- D022 tantalum trialuminide in I4/mmm, No. 139: RPBE volume 16.3 Å³ per atom; vs measured: volume = 15.75 Å³/atom (293 K, diffraction)
- TaVO$_5$ in P2$_1$/m, No. 11: PET-OMat-S (machine-learned potential) volume 13.3 Å³ per atom; vs measured: TaVO5 (Pnma): volume = 16.19 Å³/atom (diffraction)
- BaSrZrTiO$_6$ in Pmm2, No. 25, +3% (001) biaxial strain: MACE-MPA-0 (machine-learned potential) volume 14.7 Å³ per atom
- HfMoVC$_2$ in R3m, No. 160: DFT (PBEsol) volume 11.8 Å³ per atom
- YCd$_3$ in Fm$\bar{3}$m, No. 225: r2SCAN meta-GGA volume 22.7 Å³ per atom; vs measured: volume = 25.45 Å³/atom (diffraction)
- MgCd$_2$Hg$_3$S$_6$ in P3m1, No. 156: SevenNet-l3i5 (machine-learned potential) volume 26.1 Å³ per atom
- wurtzite cuprous chloride in P6$_3$mc, No. 186: r2SCAN meta-GGA volume 19.4 Å³ per atom; vs measured: volume = 21.25 Å³/atom (diffraction)
- ordered Mg$_{0.8}$Cd$_{0.2}$S in R3m, No. 160: DFT (PBE) volume 23.6 Å³ per atom
- Pb$_2$HfZrO$_6$ in P4mm, No. 99, +1% (100) biaxial strain: DFT (PBEsol) volume 14.5 Å³ per atom
- Si$_4$CGe$_3$ in Amm2, No. 38, -1.6% [010] uniaxial strain: PBE+D3(BJ) volume 18.1 Å³ per atom
- GeSn$_2$C$_3$ in P3m1, No. 156: rev-vdW-DF2 volume 15.3 Å³ per atom
- Hf$_7$CN$_6$ in R$\bar{3}$m, No. 166, +1% (0001) biaxial strain: r2SCAN meta-GGA volume 11.8 Å³ per atom
- ordered Sn$_{0.625}$Ge$_{0.375}$O in Imm2, No. 44, +0.75% (001) biaxial strain: r²SCAN+rVV10 volume 16.1 Å³ per atom
- β-quartz germania: rigid-ion Morse (force field) volume 17.1 Å³ per atom; vs measured: GeO2 (P42/mnm): volume = 9.26 Å³/atom (diffraction)
- sodium tetrathiostannate in P$\bar{4}$2$_1$c, No. 114, +1% [110] uniaxial strain: PET-OMAD-S (machine-learned potential) volume 23.6 Å³ per atom
- novgorodovaite (CaCH$_2$O$_3$Cl), -1% (001) biaxial strain: DFT (PBE) volume 12.2 Å³ per atom; vs measured: unstrained CaCH2O3Cl (C2/m): volume = 11.88 Å³/atom (diffraction)
- ZnTaO$_3$ in Pm$\bar{3}$m, No. 221: DFT (PBEsol) volume 12.4 Å³ per atom
- Ge2SbGaTe5 in P3m1, -0.75% biaxial strain in the (0001) plane: rev-vdW-DF2 volume 28.1 Å³ per atom
- ordered Hf$_{0.25}$Zr$_{0.75}$O$_2$ in Pmm2, No. 25, +2% (010) biaxial strain: DFT (PBE) volume 11.8 Å³ per atom
- In$_2$GaAlO$_6$ in P$\bar{6}$m2, No. 187, P = 3 GPa: DFT (PBE) volume 11.4 Å³ per atom
- ordered CdSe$_{0.875}$Te$_{0.125}$ in C2/m, No. 12: PET-OMAD-S (machine-learned potential) volume 23.0 Å³ per atom
- Hf3TiO8 in P-4m2: MACE-MPA-0 (machine-learned potential) volume 11.0 Å³ per atom
- HfTi$_2$VO$_8$ in Cmm2, No. 35: DFT (PBE) volume 11.0 Å³ per atom
- W$_3$Ag in P2/m, No. 10, +2% (010) biaxial strain: EAM (force field) volume 17.0 Å³ per atom
- ordered Cd$_{0.5}$Zn$_{0.5}$O in P3m1, No. 156: SevenNet-0 (machine-learned potential) volume 14.6 Å³ per atom
- hcp Y in P63/mmc: DFT (PBEsol) volume 31.2 Å³ per atom; vs measured: volume = 33.18 Å³/atom (diffraction)
- W4S3Se5 in Cm: PBE+D3(BJ) volume 19.0 Å³ per atom
- BST50 in R3m, No. 160, +2% (0001) biaxial strain: PBEsol+SOC volume 12.6 Å³ per atom
- sinoite (disilicon dinitride oxide), -3% (010) biaxial strain: PET-OMat-S (machine-learned potential) volume 11.6 Å³ per atom; vs measured: unstrained Si2N2O (Cmc21): volume = 11.82 Å³/atom (diffraction)
- GeBi2Sb2Te7 in P3m1: rev-vdW-DF2 volume 32.5 Å³ per atom
- A15 Nb$_3$Ga in Pm$\bar{3}$n, No. 223: SevenNet-0 (machine-learned potential) volume 17.5 Å³ per atom; vs measured: volume = 17.21 Å³/atom (diffraction)
- FeCuSi$_4$ in R$\bar{3}$m, No. 166: DFT (PBE) volume 13.7 Å³ per atom